compound & symmetry & case & method & result & expt. \\
\hline
Sn$_3$Si$_5$ & I$\bar{4}$2m, tetragonal & - & vdW-DF-cx & DOS near E$_F$ (about ±0.4 eV) 0.432 states/eV per atom & - \\
MnP-type PtGe & Pnma, orthorhombic & - & PBE & formation energy from the elements -0.47 eV per atom & formation enthalpy -90.79 kJ/mol, or -0.4705 eV/atom (direct synthesis calorimetry) \\
Sc$_2$In$_2$AlN$_5$ & C2/m, monoclinic & - & r2SCAN & computed band gap E$_g$ 1.96 eV & - \\
PbSnSeTe & R3m & (11-20) surface, 6.6 Å film & PBE & IP 4.35 eV & - \\
KAuS & Cmcm, orthorhombic & - & PET-OMAD-S (machine-learned potential) & mean atomic volume 26.9 A^3/atom & volume 26.89 Å³/atom (diffraction) \\
LaScAlGaO$_6$ & R3, rhombohedral & - & PBEsol & theoretical density 5.799 g/cm³; average nearest-neighbor distance 1.981 angstrom; cell parameter a 5.310 angstrom; unit-cell edge length c 13.25 angstrom; Al–neighbour distance averaged over the 6 closest atoms 1.919 angstrom; Sc–neighbour distance averaged over the 6 closest atoms 2.153 angstrom & - \\
NiRu & R$\bar{3}$m, rhombohedral & (11$\bar{2}$0)-oriented surface, thickness t = 7.9 Å & WC & work function Φ 4.27 eV & - \\
In$_3$GaTe$_2$Se$_2$ & C2, monoclinic & (100)-oriented surface, thickness t = 8.2 Å & LDA & electron affinity 4.58 eV & - \\
Sc$_2$Ni$_2$Sn & P4/mbm, tetragonal & (100)-oriented surface, thickness t = 3.5 Å & LDA & DOS near E$_F$ (about ±0.2 eV) 0.710 states/eV per atom & - \\
Ni & Fm-3m & (001) surface, 8.8 Å film & PBE & DOS near E$_F$ (about ±0.2 eV) 1.734 states/eV per atom; spin polarisation in the vicinity of the Fermi level -80.59 %; maximum site-projected spin moment 0.735 μ_B & - \\
ScZnInO$_4$ & R3m, rhombohedral & (11$\bar{2}$0)-oriented surface, thickness t = 6.8 Å & PBEsol & average nearest-neighbor distance 1.971 angstrom; slab thickness between the outermost nuclei 5.257 angstrom; shortest interatomic distance d$_{min}$ 1.880 angstrom & - \\
RbCd$_4$As$_3$ & R$\bar{3}$m, rhombohedral & (11$\bar{2}$0)-oriented surface, thickness t = 11.2 Å & PBEsol & average nearest-neighbor distance 2.755 angstrom; slab thickness between the outermost nuclei 9.500 angstrom; shortest interatomic distance d$_{min}$ 2.571 angstrom & - \\